{"formula": "Sr2HfZrO6", "sg": "P4/mmm", "xc": "HSE06@PBE", "computed bandgap [eV]": 5.31}
{"formula": "La4O4SSe", "sg": "P2/m", "case": "+3.6% biaxial strain in the (001) plane", "xc": "DFT (PBEsol)", "a-axis length [angstrom]": 7.235, "b-axis lattice constant [angstrom]": 4.175, "unit-cell parameter c [angstrom]": 6.766, "calculated density [g/cm³]": 5.937, "mean NN distance [angstrom]": 2.522, "shortest Se–X distance (X in the first shell) [angstrom]": 3.070}
{"formula": "AuNiSn2", "sg": "P3m1", "xc": "PET-OMat-S (machine-learned potential)", "elastic modulus C44 [GPa]": 40.93, "Poisson's ratio from the Hill-averaged bulk and shear moduli": 0.350, "longitudinal wave velocity of the polycrystalline aggregate [km s⁻¹]": 3.569, "shear sound speed (polycrystalline) [km s⁻¹]": 1.714, "Debye temperature from elastic constants [K]": 210.6}
{"formula": "Pb2TiRuO6", "sg": "Pmm2", "xc": "DFT (PBE)", "density of electronic states g(E) within roughly 0.2 eV on either side of the Fermi level [states/eV per atom]": 0.362, "spin polarization P close to the Fermi level [%]": 21.43, "largest single-site spin moment (m_max) [μB]": 0.523}
{"formula": "SrCuOTe", "sg": "Cmcm", "xc": "MACE-MPA-0 (machine-learned potential)", "remark": "doubtful: it relaxed to a cell whose proportions differ from the given one's by over 8%", "formation energy per atom [eV per atom]": -1.16}
{"formula": "Ta2Nb3N5", "sg": "P-6m2", "xc": "DFT (PBE)", "formation energy per atom [eV per atom]": -1.14}
{"formula": "CdMg7S6Te2", "sg": "P3m1", "xc": "DFT-LDA", "average electron effective mass [m_0]": 0.24}
{"formula": "spinel ZnIn2O4", "sg": "Fd-3m", "case": "-1.2% [001] uniaxial strain", "xc": "PET-MAD-S 1.6 (machine-learned potential)", "energy difference ΔE with respect to the unstrained lattice [meV per atom]": 0.749, "σ_uniaxial (tensile > 0) [GPa]": -1.519}
{"formula": "AlB2-type HoB2", "case": "(0001) in-plane biaxial strain of +1%", "xc": "r2SCAN meta-GGA", "Fermi velocity averaged over the Fermi surface [10⁵ m/s]": 5.841, "largest single-site spin moment (m_max) [μB]": 3.966, "energy difference ΔE with respect to the unstrained lattice [meV per atom]": 2.853, "average in-plane stress (tensile positive) [GPa]": 3.921}
{"formula": "chalcostibite-type CuSbSe2", "case": "(010) in-plane biaxial strain of -1%", "xc": "HSE06+D3(BJ)", "computed smallest valence-to-conduction band gap at the same k-point [eV]": 1.294}
{"formula": "Ca3HfTi2O9", "sg": "P-3m1", "case": "same cell size and shape as Sr3HfTi2O9", "xc": "mBJ", "hole effective mass (harmonic mean over directions) [m_0]": 1.540}
{"formula": "BaVOF4", "sg": "Fdd2", "xc": "PBE+U", "a-axis length [angstrom]": 8.014, "b-axis lattice constant [angstrom]": 28.12, "unit-cell parameter c [angstrom]": 7.504, "measured": "a = 7.92, b = 27.608, c = 7.375 Å (diffraction, on the paper's own axes)"}
{"formula": "Bi2Se3", "sg": "Pnma", "case": "(010) in-plane biaxial strain of -4.5%", "xc": "PBE+D3(BJ)", "a-axis length [angstrom]": 11.12, "b-axis lattice constant [angstrom]": 4.283, "unit-cell parameter c [angstrom]": 10.91, "calculated density [g/cm³]": 8.373, "mean NN distance [angstrom]": 2.817, "shortest Bi–X distance (X in the first shell) [angstrom]": 2.758, "measured": "Bi2Se3 (Pnma): a = 11.83, b = 4.09, c = 11.62 Å (diffraction, on the paper's own axes); unstrained Bi2Se3 (R-3m): density 7.27 g/cm³ (solid at its melting point)"}
{"formula": "Ag6InSi", "sg": "P4/mmm", "case": "(001) biaxial strain, ε_∥ = +1.5%, ε_⊥ = 0", "xc": "DFT (PBEsol)", "density of electronic states g(E) within roughly 0.2 eV on either side of the Fermi level [states/eV per atom]": 0.297, "energy difference ΔE with respect to the unstrained lattice [meV per atom]": 4.832, "average in-plane stress (tensile positive) [GPa]": 3.173}
{"formula": "C15 NbCr2", "sg": "Fd-3m", "case": "(111) biaxial strain, ε_∥ = +2%, ε_⊥ = 0", "xc": "LDA (VWN)", "density of electronic states g(E) within roughly 0.2 eV on either side of the Fermi level [states/eV per atom]": 1.157}
{"formula": "EuRuIrP2", "sg": "P3221", "xc": "PBE+U", "a-axis length [angstrom]": 6.723, "unit-cell parameter c [angstrom]": 7.049}